S (Pnnm): calculated and measured properties

Density
- lab: 2.04 g/cm³ (cyclododecasulfur (S12), orthorhombic, single crystal)
- lab: 2.02 g/cm³ (cyclododecasulfur (S12), orthorhombic, single crystal, X-ray)
- lab: 2.036 g/cm³ (S12 (orthorhombic))
- calculated, r2SCAN+D3(BJ): 2.085 g/cm³
- calculated, HSE06+D3: 2.13 g/cm³
- calculated, r2SCAN+D4: 2.04 g/cm³
- calculated, r2SCAN+rVV10: 2.09 g/cm³

Volume
- lab: 26.05 Å³/atom (diffraction)
- calculated, HSE06+D3: 24.9 Å³/atom
- calculated, LDA: 22.97 Å³/atom
- calculated, PET-OMat-S+D3(BJ) (machine-learned potential): 25.14 Å³/atom
- calculated, rev-vdW-DF2: 25.3 Å³/atom
- calculated, r2SCAN+D3(BJ): 25.54 Å³/atom
- calculated, PET-OMAD-S+D3(BJ) (machine-learned potential): 22.35 Å³/atom
- calculated, r2SCAN+rVV10: 25.5 Å³/atom
- calculated, r2SCAN+D4: 26.07 Å³/atom